First-principles data

DFT (PBEsol) gives monoclinic LiMnO2 (space group C2/m) (remark: not the ground state) a maximum site-projected spin moment of 3.288 Bohr magnetons. When LiMnO2 (Pmmn) is measured, the ordered moment is 3.69 μB (for Mn, 11 K, neutron powder diffraction).
OFR2 gives Ti2Co3NiAl6 (space group I4mm) (at 6 GPa) a DOS near E_F (about ±0.4 eV) of 0.585 states/eV per atom.
DFT (PBEsol) predicts that Ta9Sn2Pb (space group C2/m) (-2.4% biaxial strain in the (100) plane) has a longest Pb–X distance (X = first-shell neighbor) of 3.039 angstrom.
vdW-DF3-opt2 gives InAl3P2Sb2 (space group Cm) (+1.5% shear strain between [010] and [001]) a computed E_gap of 0.7 eV.
DFT (PBEsol) gives Ni5SiP (space group P4/mmm) a V/N of 11 Å³/atom.
PET-OMAD-S (machine-learned potential) gives IrPdCuGa (space group F-43m) (remark: without LO-TO splitting) a top zone-centre optical mode of 211 cm-1.
DFT (PBEsol) gives SrPt5 (space group P6/mmm) (remark: without LO-TO splitting) a top zone-centre optical mode of 215 cm-1.
HSE06+BSE predicts that Mg2AlNbO6 (space group R3) has a lowest direct exciton binding energy of 1.313 eV, an optical gap (lowest bright exciton) of 4.317 eV and a 589 nm refractive index with excitonic contributions included of 2.109.